First-principles data

[r2SCAN] VWCu2 [P21/m]: calculated electronic band gap = 0.0 eV
[r²SCAN+rVV10] CaIn2Te4 [P4/nbm]: formation energy per atom = -0.8 eV/atom
[r2SCAN] InRhVO6 [P2_1]: theoretical density = 5.53 g/cm^3, formation energy with respect to competing phases = 113 meV atom⁻¹, cohesive energy of the solid = 5.01 eV/atom
[r²SCAN+DMFT at 600 K with a fixed double counting] FeTe2 (iron ditelluride) [Pa-3], double counting: fixed, bands: r2scan, kelvin: 600: relative DMFT spectral weight of the magnetic ions at the poorer gap edge (taken as 0 for no gap or a gap set by a wide band) = 0.00 %
[PBEsol+DMFT at 600 K with a fixed double counting] Co2Rh [P-3m1], double counting: fixed, kelvin: 600: relative DMFT spectral weight of the magnetic ions at the poorer gap edge (taken as 0 for no gap or a gap set by a wide band) = 0.00 %
[r²SCAN+rVV10] YRuClO6 [P21/c]: formation energy per atom = -1.5 eV/atom
[a fit to the RPA's screening (on r²SCAN's bands)] Zn2Ti3O8 [P2_1/c]: reciprocal screening length = 1.33 Å⁻¹
[r2SCAN] NbCr4C3 [R-3m]: theoretical density = 6.28 g/cm^3, formation energy with respect to competing phases = 65 meV atom⁻¹, cohesive energy of the solid = 5.50 eV/atom, DOS(EF) = 0.35 per eV per atom
[r²SCAN+U] Sr8Ti5Tc3O24 [Pmmm]: theoretical density = 5.53 g/cm^3, formation energy with respect to competing phases = 5 meV atom⁻¹
[r²SCAN+U] trirutile nickel(II) antimonate: shear modulus = 103 GPa, elastic modulus = 263 GPa
[r²SCAN+rVV10] BiSc2O5 [Pc]: cell volume per atom = 13 Å³ per atom
[r2SCAN] TmPtScO5 [C2/c]: theoretical density = 8.58 g/cm^3, formation energy with respect to competing phases = 100 meV atom⁻¹
[r2SCAN] Mn4WN5 (312) surface [I-4]: surface energy per unit area = 1.6 J m⁻²
[DD-RSH-CAM with spin-orbit coupling] GeO2 (germanium(IV) oxide) [Pnma]: calculated electronic band gap = 6.8 eV; vs observed: GeO2 (rutile, P42/mnm): band gap = 4.68 eV (10 K, optical absorption)
[r²SCAN+U] LiMnOsTcO6 [C2]: largest atom-resolved magnetic moment = 4.14 μ_B, μ_0M_s = 0.56 T, E(lowest non-FM order) − E(FM) = 4 meV per magnetic atom
[r2SCAN] Cr2ZnGe [P4/mmm]: formation energy per atom = 0.0 eV/atom
[HSE06] FeN2 (iron pernitride) [Pa-3]: calculated electronic band gap = 0.0 eV
[HSE06] YFeSiO5 [C2/c]: calculated electronic band gap = 3.4 eV
[r²SCAN+U] NiFeHTeO6 [P1]: cell volume per atom = 10 Å³ per atom
[HSE06] NaSrMgBiTe [P4/nmm]: calculated electronic band gap = 1.4 eV
[r2SCAN] SrZrSi [P2_1/m]: theoretical density = 3.98 g/cm^3, formation energy with respect to competing phases = 82 meV atom⁻¹, cohesive energy of the solid = 4.64 eV/atom, DOS(EF) = 0.42 per eV per atom
[r2SCAN] Pd5Ag2Si3 [Cmcm]: theoretical density = 8.68 g/cm^3, formation energy with respect to competing phases = 94 meV atom⁻¹, cohesive energy of the solid = 4.44 eV/atom, DOS(EF) = 0.46 per eV per atom
[r2SCAN] Co15Ni2Pd [P-62m]: net magnetization = 1.6 μ_B/atom
[r2SCAN] HfZrWAu [P4/nmm]: shear modulus = 48 GPa, elastic modulus = 131 GPa
[r2SCAN] Ti3Ni8Zn5 [Pm-3m]: formation energy per atom = -0.4 eV/atom
[r2SCAN] Cd3Cr9TeS15 [Pm]: net magnetization = 1.0 μ_B/atom
[r2SCAN] V2RuAu [I4/mmm]: cell volume per atom = 14 Å³ per atom
[r²SCAN+rVV10] CaMgC [Pnma]: cell volume per atom = 15 Å³ per atom
[r2SCAN] LiBO2 [Pna21]: cell volume per atom = 7 Å³ per atom; vs observed: LiBO2 (P21/c): volume = 9.26 Å³/atom (diffraction)
[r²SCAN+U] LiNiO2 (lithium nickel dioxide) [C2/c]: K0 = 137 GPa
[HSEsol] Cs2Au2CdBi2 [C2/m]: cell volume per atom = 45 Å³ per atom
[r2SCAN] TiFeAs [Pnma]: K0 = 147 GPa